Computed values

In2Al5As5Sb2 [R3m] by HSE06 -> calculated smallest direct gap 1.187 eV
antimony trifluoride (SbF<sub>3</sub>) [Cmcm] by evGW0@PBEsol -> calculated smallest direct gap 6.354 eV
two-layer pseudowollastonite (calcium metasilicate), +1% isotropic strain within the (001) plane by optB86b-vdW -> calculated smallest direct gap 4.862 eV
Cd<sub>2</sub>HgS<sub>2</sub>Te [Imm2] by SCAN0 -> calculated smallest direct gap 1.512 eV
γ-silicon nitride, +3% isotropic strain within the (111) plane by HSE06 -> calculated smallest direct gap 3.978 eV, energy relative to the unstrained cell 37.82 meV/atom, mean in-plane stress, positive in tension 23.25 GPa; vs observed: unstrained Si3N4 (Fd-3m): band gap 4.85 eV (powder, soft X-ray emission and absorption)
tellurium trioxide (TeO<sub>3</sub>) [R-3c] by GLLB-SC -> calculated smallest direct gap 3.117 eV
Rb<sub>2</sub>Zn<sub>2</sub>OSe<sub>2</sub> [C2/m], [100] axis strained uniaxially by -1% by HSE06 -> calculated smallest direct gap 3.077 eV
BaSrW2O8 [I-4] by HSE06 -> calculated smallest direct gap 6.156 eV
SbTlF6 [R-3] by TPSSh (remark: doubtful: it relaxed to a cell whose proportions differ from the given one's by over 8%) -> calculated smallest direct gap 5.223 eV
HfTiSnO<sub>6</sub> [P312] by HSE06 -> calculated smallest direct gap 4.122 eV
In<sub>5</sub>As<sub>4</sub>Sb [R3m], external pressure of 2 GPa by r2SCAN0 -> calculated smallest direct gap 0.851 eV
Tl2O [P-3m1], on the lattice of Cs2O by HSE06 -> calculated smallest direct gap 1.031 eV
Rb<sub>2</sub>PbSe<sub>2</sub>O<sub>8</sub> [R-3m], with the lattice vectors of K<sub>2</sub>PbSe<sub>2</sub>O<sub>8</sub> by HSE06 -> calculated smallest direct gap 5.724 eV
InGa2AlSb4 [I-4] by DSH -> calculated smallest direct gap 1.024 eV
ZrSn2S2Se4 [C2/m] by r2SCANh -> calculated smallest direct gap 1.454 eV
ZnHfO<sub>3</sub> [R3c] by r2SCAN -> calculated smallest direct gap 4.236 eV